PBEsol run on YCd₃ in #63 finished: crystallographic density Dx = 7.87 g/cm^3, energy above the convex hull of competing phases = -22 meV atom⁻¹, N(EF) = 0.49 per eV per atom
r²SCAN+D4 run on P2Te3 in R-3m finished: modulus of rigidity (G) = 23 GPa, Young's modulus = 57 GPa
r2SCAN run on Ti₃Ta₂MoB₄ in #10, (012) face (remark: on (012), O next to Ta and Ti, H to B and Ta) finished: dissociation barrier of adsorbed H₂O (r2SCAN) = 0.11 eV, ETS for H₂O dissociation in r2SCAN = -1.059 eV
the study of adsorption in the RPA (on RPBE's orbitals and structures) run on NiRhTe4 in C2/m, (31-1) surface, sites: 2 finished: ΔE_RPA (top − best non-top site) for O adsorption = 0.19 eV
r2SCAN run on Zr3GaO in Cmcm finished: modulus of rigidity (G) = 77 GPa, Young's modulus = 199 GPa
r2SCAN run on Hf₂TcPd in #225 finished: magnetization M = 0.0 μB/atom
r2SCAN run on Mg5Zr3 in P4/mmm finished: magnetization M = 0.0 μB/atom
r²SCAN+U run on Ni7MnTa16O48 in C2/m finished: ΔHf = -2.8 eV atom⁻¹
r²SCANh run on Rb₃BiSe₃ in #198 finished: ΔHf = -1.1 eV atom⁻¹
a learned potential (on structures that it relaxed and DFT didn't) run on mullite-type YMn₂O₅, ion: Cu, by: interstitial, directions: 1 finished: MLIP migration barrier of interstitial Cu along the lowest-energy path = 1.449 eV
r2SCAN run on HfZr2N in C2221 finished: surface energy weighted by Wulff facet area fractions = 2.06 J m-2, degree of flatness of the equilibrium particle shape = 1.02, elongation of the equilibrium crystal shape = 1.1, particle sphericity from the Wulff construction = 0.96, E_form (5 nm NP) = -0.752 eV atom⁻¹
the study of a defect (r²SCAN+rVV10, along one configuration coordinate) run on CdInPS in #160, point defect Mn_In finished: defect luminescence FWHM at 300 K = 0.29 eV, defect Huang-Rhys factor S = 8.3
r²SCAN+rVV10 run on β-K2SO4-type dibarium silicate finished: mean atomic volume = 16 Å^3/atom [experiment: volume 15.84 Å³/atom (diffraction)]
r2SCAN run on Sr24FeIr7O48 in P-1 finished: mean atomic volume = 14 Å^3/atom
r²SCAN+rVV10 run on SrGa₂Te₂Se₂ in #66 (remark: no self-trapped carrier was found) finished: self-trapping energy for holes = 0.00 eV
G0W0@r²SCAN run on BaPbSi₂O₆ in #63, atoms: as cut finished: calculated Eg^QP (G₀W₀) = 6.35 eV
r²SCAN+U run on K2MoF5 in Pnma finished: max. atomic moment = 1.68 μB, magnetization = 0.00 T, energy of the lowest non-ferromagnetic order relative to the ferromagnetic state = -20 meV per magnetic atom
r2SCAN run on Ta₂NbC₂ in #15, point defect Cᵢ finished: C binding energy (one added atom) = 1.41 eV, volume occupied by a single inserted C atom = 2.8 Å3, C-induced change in net cell magnetic moment (one atom added) = 0.00 μB
r²SCAN+rVV10 run on In₈Te₃Se₁₆S in #87 finished: crystallographic density Dx = 5.52 g/cm^3, energy above the convex hull of competing phases = 39 meV atom⁻¹, atomisation energy per atom = 3.13 eV atom⁻¹
HSE06 run on CsInI2 in P21/c finished: calculated band gap = 2.4 eV
r2SCAN run on LiDy₂Ir₂ in #71 (remark: 4f moments left out) finished: magnetization M = 0.0 μB/atom
r²SCAN+rVV10 run on Ag2HgSnSe3S in Cm finished: crystallographic density Dx = 6.27 g/cm^3, energy above the convex hull of competing phases = 24 meV atom⁻¹, atomisation energy per atom = 2.98 eV atom⁻¹
PBEsol run on Ti₅Hg₂C₃ in #166, (011̄2) face finished: E_vac − EF = 4.1 eV
evGW0 run on Sc2TeS2 in Immm finished: calculated band gap = 2.2 eV
HSE06 run on Cu₂In₂SeS₃ in #5 finished: calculated minimum direct band gap = 1.12 eV [experiment: CuInS1.5Se0.5 (alloy, I-42d): band gap 1.3 eV (film, spray pyrolysis)]
r2SCAN run on MgAl₆O₁₀ in #8, point defect Fᵢ finished: F binding energy (one added atom) = -0.50 eV, volume occupied by a single inserted F atom = 9.4 Å3, F-induced change in net cell magnetic moment (one atom added) = 1 μB
HSE06+D3 run on BiTeO₄ in #9 finished: magnetization M = 0.0 μB/atom
r²SCAN+rVV10 run on Ta₃Al in #63 finished: mean atomic volume = 17 Å^3/atom
r²SCAN+U run on Cu₁₆Mg₇TiO₃₂ in #5 finished: mean atomic volume = 11 Å^3/atom
r²SCAN+rVV10 run on BeSnSb2 in I-42d finished: crystallographic density Dx = 5.54 g/cm^3, energy above the convex hull of competing phases = -18 meV atom⁻¹, atomisation energy per atom = 3.26 eV atom⁻¹
the study of a defect (r²SCAN, against HSE06's band edges) run on Ir₃Si₅ in #14, point defect Mo_Ir finished: energy of formation of the defect with the Fermi energy at the gap centre, in the growth limit that favours it = 1.13 eV
HSE06 with spin-orbit coupling where it matters run on β-ZnP2 in P21/c, carriers: electrons finished: CBM effective mass = 0.39 m0